How well do first-principles methods describe inverse perovskite Lu3InN?

Volume
- calculated, PET-OMAD-S (machine-learned potential): 19.9 Å³/atom
- calculated, LDA: 19.05 Å³/atom
- calculated, r2SCAN: 20.19 Å³/atom
- calculated, HSE06: 20.53 Å³/atom
- calculated, PBEsol: 19.7 Å³/atom
- calculated, WC: 19.76 Å³/atom
- calculated, BEEF-vdW: 20.8 Å³/atom
- calculated, PBE: 20.56 Å³/atom
- calculated, CHGNet 0.3.0 (machine-learned potential): 20.6 Å³/atom
- calculated, PET-OMat-S (machine-learned potential): 20.52 Å³/atom
- calculated, r2SCAN+rVV10: 19.95 Å³/atom
- calculated, optB88-vdW: 20.29 Å³/atom
- calculated, SevenNet-l3i5 (machine-learned potential): 20.58 Å³/atom
- expt.: 20.39 Å³/atom (diffraction)

Lattice constant a
- calculated, r2SCAN: 4.656 Å
- calculated, PBE: 4.681 Å
- calculated, PBEsol: 4.617 Å
- expt.: 4.672 Å (cubic)
- expt.: 4.671 Å (experimental value quoted from earlier work)